Computed values

Mg₅S₂Se₂Te in I-4m2, No. 119
functional: PBE
density: 2.943 g/cm³
mean distance to the nearest neighbour: 2.561 Å
lattice constant a: 4.247 Å
lattice constant c: 29.48 Å
mean distance from the Mg site to its 4 nearest neighbours: 2.589 Å

BeGeCTe in R3m, No. 160
functional: rev-vdW-DF2
density of states within about 0.2 eV of the Fermi level: 0.526 states/eV per atom
mean Fermi velocity: 7.164 10⁵ m/s

In₅GaN₆ in Pmm2, No. 25
functional: MACE-MPA-0 (machine-learned potential)
remark: without LO-TO splitting
highest zone-center phonon frequency: 600 cm⁻¹

HfTiO₄ in Pnc2, No. 30, (001) biaxial strain, ε = -1.2%
functional: LAK
calculated smallest direct gap: 3.755 eV

SiC4 in R3m, +2% biaxial strain in the (0001) plane
functional: PBE
energy relative to the unstrained cell: 12.83 meV/atom
mean in-plane stress, positive in tension: 13.25 GPa

L12 PdCu3 in Pm-3m
functional: LDA
volume: 12 Å³ per atom
observed: volume = 12.56 Å³/atom (diffraction)

In₂AlP₂As in Cm, No. 8, -1% strain applied along the [010] axis
functional: PBE
calculated band gap: 0.9 eV

Al2NP in R3m, -1% biaxial strain in the (0001) plane
functional: PBE+D3(BJ)
lowest optical phonon at the zone centre (negative if imaginary): 149.1 cm⁻¹

delta-LiV₂O₅
functional: LDA
calculated band gap: 0.0 eV

Cu₂In₂S₃Se in C2, No. 5, +1% strain applied along the [010] axis
functional: PBE
lowest optical phonon at the zone centre (negative if imaginary): 55.23 cm⁻¹

GaAlO3 in R3m, +2% biaxial strain in the (0001) plane
functional: PBE+D4
hole mass (harmonic mean over directions): 0.717 m_e
energy relative to the unstrained cell: 11.20 meV/atom
mean in-plane stress, positive in tension: 8.871 GPa

Pr₂MnN₂Cl₂ in I4/mmm, No. 139
functional: PBEsol
density: 6.348 g/cm³
mean distance to the nearest neighbour: 2.350 Å
lattice constant a: 3.863 Å
lattice constant c: 15.28 Å
mean distance from the Pr site to its 4 nearest neighbours: 2.478 Å

tetragonal CsO₂ in I4/mmm, No. 139, (001) biaxial strain, ε = -2%
functional: r2SCAN
lowest optical phonon at the zone centre (negative if imaginary): 153.9 cm⁻¹

L12 La3In in Pm-3m, -1% biaxial strain in the (110) plane
functional: MACE-MPA-0 (machine-learned potential)
remark: without LO-TO splitting
highest zone-center phonon frequency: 91 cm⁻¹

PtCuAl in F-43m, No. 216
functional: r2SCAN
volume: 16 Å³ per atom

SrPbTi₂O₆ in P4/mmm, No. 123, (001) biaxial strain, ε = +0.75%
functional: PBE
remark: doubtful
hole mass (harmonic mean over directions): 1.567 m_e

TiAl₃N₄ in Pm, No. 6
functional: PBEsol
density: 3.517 g/cm³
mean distance to the nearest neighbour: 1.902 Å
lattice constant a: 5.013 Å
lattice constant b: 3.152 Å
lattice constant c: 5.525 Å
β of the conventional cell: 90.53 °

CoNiSi₄ in C2/m, No. 12, -3.6% strain applied along the [100] axis
functional: PET-OMat-S (machine-learned potential)
volume: 13 Å³ per atom

Cr₂Cl₃I₃ in Amm2, No. 38, at the lattice parameters of Ti₂Cl₃I₃
functional: HSE03
largest spin moment on one atom: 3.126 μB

FeCoPt₂B₄ in Pm, No. 6, (100) biaxial strain, ε = +0.8%
functional: LDA
energy relative to the unstrained cell: 1.294 meV/atom
mean in-plane stress, positive in tension: 2.689 GPa

face-centered cubic Ni, ferromagnetic order
functional: PBE
volume: 11 Å³ per atom
observed: Ni (Fm-3m): volume = 10.94 Å³/atom (diffraction)

TaTiN₂ in Cm, No. 8, Imm2 ordering, 62% unlike pairs
functional: HSE06+D3(BJ)
calculated band gap: 0.0 eV

CdF₂, 2D sheet, uniaxially strained by +1.6% along a shortest lattice vector
functional: HSEsol
calculated smallest direct gap: 5.802 eV

CsRbZrF6 in P-3m1, P-3m1 order with 100% unlike pairs
functional: PBEsol
volume: 18 Å³ per atom